Experimentally, CdO (Fm-3m) has a volume of 12.95 Å³/atom (diffraction). According to PET-OMat-S (machine-learned potential), B1 cadmium oxide has an atomic volume of 13.7 Å³/atom.

At the PBEsol+D3(BJ) level, CaIn2GaAl in #119 shows a DOS near EF (about ±0.2 eV) of 0.269 states/eV per atom.

At the PET-OMat-S (machine-learned potential) level, Rb3K3TeS2Se3 in #146 (+0.75% uniaxial strain along [1-100]) (remark: without LO-TO splitting) shows a highest Γ-point phonon frequency of 347 cm-1.

According to DFT-HSE06, CrGa2S4 in #164 (-0.75% biaxial strain in the (0001) plane) has a calculated band-gap energy of 0.00 eV.

At the DFT-HSE06 level, Zr3Zn in #221 shows a compression modulus of 96 GPa.

At the DFT-HSE06 level, LaSn2Ge2 in #164 shows an atomic volume of 26.7 Å³/atom.

Experimentally, AgInTe2 (I-42d) has a formation enthalpy of -115.1 kJ/mol (powder, 298 K, solid-state EMF at 420-489 K). According to PET-OMAD-S (machine-learned potential), silver indium telluride in #160 has an E_f of -0.16 eV per atom.

At the optB88-vdW level, SrCu2P in #119 shows a DOS near EF (about ±0.2 eV) of 0.506 states/eV per atom and an average electron speed at the Fermi level of 3.742 10⁵ m/s.

According to DFT-HSE06, In2GaAl3P6 in #157 has an E_f of -0.55 eV per atom.

According to DFT-r2SCAN, LuCuO2 in #194 has a cell parameter a of 3.427 angstrom, a lattice parameter c of 11.38 angstrom, a density of 7.762 g/cm³ and a ⟨dNN⟩ of 1.919 angstrom.

At the DFT-r2SCAN level, B6AsP3Sb2 in #1 shows an average distance from P to its 4 nearest neighbors of 1.992 angstrom.

According to DFT-HSE06, KBeP in P-6m2 has an elastic constant C33 of 82.20 GPa, an elastic constant C44 of 20.77 GPa, a VRH Poisson's ratio of 0.198, a vL (polycrystal) of 6.795 km/s, a shear sound speed (polycrystalline) of 4.169 km/s and a ΘD (elastic) of 498.5 K.

According to PET-MAD-S 1.6 (machine-learned potential), MgTiAuLi in #216 has an E_f of -0.30 eV per atom.

At the DFT-r2SCAN level, Fr4K2I5Br in #12 shows an atomic volume of 54.3 Å³/atom.

At the LDA (VWN) level, TaW2MoP4 in P3m1 shows a DOS near EF (about ±0.2 eV) of 0.442 states/eV per atom.

According to DFT-r2SCAN, GeSi7 in #25 (+1% uniaxial strain along [001]) has an atomic volume of 20.5 Å³/atom.